First-principles data

ScCu2InO4 (P-3m1, trigonal), +3% biaxial strain in the (0001) plane by GGA-PBEsol -> volume per atom 13.6 Å^3/atom
CdZnC4N4S4 (I-4), +1.2% biaxial strain in the (001) plane by GGA-PBEsol -> volume per atom 20.3 Å^3/atom
La2Se3 (R-3m) by PBE+D3(BJ) -> harmonic average of the effective mass of holes over crystal directions 0.802 m_e
Mo2S2SeTe (P3m1, trigonal), +1% biaxial strain in the (0001) plane by PBE0 -> calculated smallest direct gap 2.152 eV
LaScAl2O6 (R32, rhombohedral) by SevenNet-0 (machine-learned potential) -> lowest Γ-point phonon frequency excluding acoustic modes (imaginary reported as negative) -207.7 1/cm
lanthanum mononitride (Fm-3m, cubic), on the lattice of PrN by GGA-PBE -> bulk modulus K 193 GPa [experiment: LaN (rocksalt (B1), Fm-3m): bulk modulus = 135 GPa (powder, 300 K, high-pressure XRD)]
ordered Mg0.5Zn0.5O (R3m, rhombohedral), -2.4% biaxial strain in the (0001) plane by PET-OMAD-S (machine-learned potential) -> volume per atom 11.5 Å^3/atom
ordered Ta0.5Nb0.5B (Cc, monoclinic) by GGA-PBE (remark: doubtful: it includes the strain energy of another functional's geometry) -> ΔE relative to the Amm2 configuration 0.005 meV atom⁻¹
ScFe3Co8Ga4 (R-3m, rhombohedral) by GGA-PBE -> a-axis lattice constant 4.081 Å, cell length c 40.20 Å
NbW2Ge3Si3 (I4mm) by MS2 (remark: doubtful: it includes the strain energy of another functional's geometry) -> E_f -0.19 eV/atom
GeSiO4 (Cmmm), +2% uniaxial strain along [100] by PBE0 -> calculated smallest direct gap 5.570 eV
W2V2S7Se (Pm, monoclinic) by optB88-vdW -> calculated Eg 0.00 eV
ordered Ti0.5Zr0.5O2 (Cmmm, orthorhombic) by MACE-MPA-0+D3(BJ) (machine-learned potential) -> relative total energy (R-3m phase taken as zero) -87.47 meV atom⁻¹
Cd4SSeTe2 (Pm, monoclinic), +1.5% biaxial strain in the (001) plane by GGA-PBEsol -> volume per atom 30.5 Å^3/atom
HgBi2O6 (P42/mnm, tetragonal) by GGA-PBE (remark: doubtful) -> density of electronic states g(E) within roughly 0.4 eV on either side of the Fermi level 0.240 states/eV per atom
InSb (Pmmn) by GGA-PBEsol -> density of electronic states g(E) within roughly 0.4 eV on either side of the Fermi level 0.422 states/eV per atom